Calculated properties

Within r²SCAN+D3(BJ), Ce1 H1 I2 (P63/mmc) is found to have a volume of 28.9 Å³ per atom. Within r2SCAN, B2 CoGa (at 5 GPa) is found to have a volume of 11.2 Å³ per atom. Experimentally, CoGa (Pm-3m) at ambient pressure has a volume of 11.98 Å³/atom (diffraction). L10 CoPt (+4.5% biaxial strain in the (001) plane) was studied in OFR2, where its volume equals 13.5 Å³ per atom. Measurements on unstrained CoPt (P4/mmm) find a volume of 13.34 Å³/atom (diffraction). MgC2 (P42/mnm) (+1.5% biaxial strain in the (100) plane) was studied in r2SCAN, where its volume equals 12.8 Å³ per atom. Ru5RhPt2 (P3m1) (+2.25% uniaxial strain along [11-20]) was studied in PBEsol, where its volume equals 13.9 Å³ per atom. Within PBEsol, Ni4 Ta3 (I4/mmm) is found to have a volume of 13.5 Å³ per atom. Within rVV10, C16H6S6 (C2/c) (at 0.5 GPa) is found to have a volume of 12.2 Å³ per atom. Experimentally, C16H6S6 (C2/c) at ambient pressure has a volume of 12.73 Å³/atom (160 K, diffraction). Within PBEsol, Bi2 Ir2 O7 (Fd-3m) (+1.5% biaxial strain in the (111) plane) is found to have a volume of 12.7 Å³ per atom.